Computed values

Crystal & Space group & Case & observed & Method & Remark & Result \\
\hline
trigonal GeSi$_{5}$ & #156 & ε$_{biax}$ = +2% in the (0001) plane & - & optB86b-vdW & - & computed band-gap energy 0.3 eV \\
ScVAs3I3 & Pm & - & - & PBE+D3(BJ) & - & unit-cell edge length a 5.606 Å; lattice parameter b 3.732 Å; lattice parameter c 10.93 Å; crystallographic density D$_{x}$ 5.254 g cm⁻³; average nearest-neighbor distance 2.630 Å; conventional unit cell angle β 104.2 ° \\
hexagonal IrRhPt$_{6}$ & #187 & (0001) biaxial strain, ε$_{∥}$ = -3.6%, ε$_{⊥}$ = 0 & - & r2SCAN & - & density of states within about 0.2 eV of the Fermi energy 1.411 states/eV per atom; E$_{strain}$ 94.73 meV/atom; avg. in-plane stress (+ = tension) -31.76 GPa \\
EuCaMn4P4 & P2/m & +0.8% biaxial strain in the (001) plane & - & PBE & doubtful & density of states within about 0.2 eV of the Fermi energy 0.717 states/eV per atom; spin polarization ratio near the Fermi energy 21.06 % \\
tetragonal GaVS$_{2}$Se$_{2}$ & #115 & ε$_{biax}$ = -1.5% in the (001) plane & - & PBE+D3(BJ) & - & unit-cell edge length a 3.474 Å; lattice parameter c 11.51 Å; crystallographic density D$_{x}$ 4.098 g cm⁻³; average nearest-neighbor distance 2.301 Å; shortest Ga–neighbor distance in the first coordination shell 2.396 Å; maximum first-shell bond length around gallium 2.396 Å \\
orthorhombic BeSiCO & #25 & - & - & r2SCAN & doubtful: it includes the strain energy of another functional's geometry & ΔE relative to the I212121 configuration 17.77 meV/atom \\
rhombohedral antimony & - & under 6 GPa pressure & Sb (antimony, A7 (arsenic type), R-3m) at ambient pressure: density = 6.7 g/cm³; Sb (rhombohedral, R-3m) at ambient pressure: a = 4.31, c = 11.25 Å & PBE & - & unit-cell edge length a 4.270 Å; lattice parameter c 10.67 Å; crystallographic density D$_{x}$ 7.199 g cm⁻³; average nearest-neighbor distance 2.914 Å; shortest Sb–neighbor distance in the first coordination shell 2.914 Å; maximum first-shell bond length around antimony 2.914 Å \\
SrZnVF7 & C2 & - & - & PBE+U & - & ΔE$_{f}$ -3.3 eV atom⁻¹ \\
orthorhombic ordered Ga$_{0.75}$Al$_{0.25}$N & #38 & [010] axis strained uniaxially by -1% & - & MACE-MPA-0 (machine-learned potential) & - & V/N 11 Å^3/atom \\
cubic NaLaZr$_{2}$O$_{6}$ & #225 & - & - & PBEsol & doubtful & directionally averaged hole effective mass (harmonic mean) 1.390 mₑ \\
monoclinic LiPSe$_{2}$ & #12 & - & - & PBEsol & doubtful: it includes the strain energy of another functional's geometry & ΔE$_{f}$ -0.5 eV atom⁻¹ \\
tetragonal Rb$_{2}$Cr$_{4}$O$_{9}$ & #84 & - & - & PBE+U & - & ΔE$_{f}$ -1.9 eV atom⁻¹ \\
cubic AgWO$_{3}$ & #221 & - & - & PBE+U & - & V/N 12 Å^3/atom \\
monoclinic NiPtAg$_{6}$Cu$_{8}$ & #6 & ε$_{biax}$ = +2.4% in the (010) plane & - & PBEsol & - & V/N 14 Å^3/atom \\
MgSiNSb & P3m1 & +2% uniaxial strain along [0001] & - & RPBE & - & E$_{strain}$ 2.065 meV/atom; uniaxial stress σ (positive in tension) 1.538 GPa \\
CaZrO2S & P4/mmm & - & - & MACE-MPA-0 (machine-learned potential) & - & elastic stiffness c44 21.60 GPa; Hill-averaged Poisson ratio 0.274; longitudinal wave speed c$_{L}$ in a polycrystal 6.001 km s⁻¹; speed of sound (shear waves, polycrystal) 3.348 km s⁻¹; Debye temperature derived from elastic moduli 425.8 K \\
Hf5TaN6 & Amm2 & - & - & SevenNet-0 (machine-learned potential) & - & lowest q = 0 optical phonon frequency ν$_{opt}$ (minus sign if imaginary) 74.67 cm⁻¹ \\
monoclinic Si$_{2}$CO$_{6}$ & #5 & - & - & LDA & - & electron effective mass m* 0.78 mₑ \\
trigonal Sn$_{3}$Nb$_{3}$C$_{4}$Ge$_{2}$ & #156 & - & - & PET-OMAD-S (machine-learned potential) & doubtful: it includes the strain energy of another functional's geometry & ΔE$_{f}$ 0.5 eV atom⁻¹ \\
trigonal ordered Sn$_{0.125}$Si$_{0.875}$C & #156 & - & - & GFN1-xTB (tight binding) & - & directionally averaged hole effective mass (harmonic mean) 1.262 mₑ \\
orthorhombic ordered Al$_{0.5}$In$_{1.5}$SbBi & #42 & [010] axis strained uniaxially by +1% & - & PBE & - & V/N 30 Å^3/atom \\
cubic HfNiGe & #216 & - & - & PBE & - & lowest q = 0 optical phonon frequency ν$_{opt}$ (minus sign if imaginary) 190.7 cm⁻¹ \\
rhombohedral lithium bismuthate & #167 & under 7.5 GPa pressure & - & r2SCAN & - & V/N 11 Å^3/atom \\
orthorhombic ordered NbW$_{0.5}$Mo$_{0.5}$Se$_{4}$ & #25 & - & - & LDA & - & computed band-gap energy 0.0 eV \\
hexagonal diamond silicon & #194 & ε$_{biax}$ = -0.5% in the (10$\bar{1}$0) plane & - & SCC-DFTB (tight binding) & - & lowest q = 0 optical phonon frequency ν$_{opt}$ (minus sign if imaginary) 123.8 cm⁻¹ \\
monoclinic GeSi$_{2}$N$_{4}$ & #9 & - & - & PBEsol & - & shortest N–neighbor distance in the first coordination shell 1.722 Å; maximum first-shell bond length around nitrogen 1.846 Å \\
B2AsN & P-4m2 & - & - & r2SCAN & - & computed band-gap energy 0.2 eV \\
orthorhombic thallium metavanadate & #57 & - & a = 5.16, b = 11.22, c = 5.73 Å (X-ray diffraction, on the paper's own axes), density = 6.09 g/cm³ (290 K) & PBEsol & - & unit-cell edge length a 5.170 Å; lattice parameter b 10.95 Å; lattice parameter c 5.760 Å; crystallographic density D$_{x}$ 6.177 g cm⁻³; average nearest-neighbor distance 1.906 Å \\
Bi-IV & Cmce & - & - & PW91 & - & density of states within about 0.4 eV of the Fermi energy 0.558 states/eV per atom \\
monoclinic TiPtS$_{2}$Se$_{2}$ & #12 & - & - & rev-vdW-DF2 & - & V/N 21 Å^3/atom \\
monoclinic ordered Ge$_{0.25}$Si$_{0.75}$O$_{2}$ & #10 & ε$_{biax}$ = +2% in the (001) plane & - & rigid-ion Morse (force field) & - & V/N 9 Å^3/atom \\
tetragonal ordered Rb$_{0.5}$Li$_{0.5}$BaCl$_{3}$ & #123 & under 3 GPa pressure & - & PW91 & - & V/N 36 Å^3/atom \\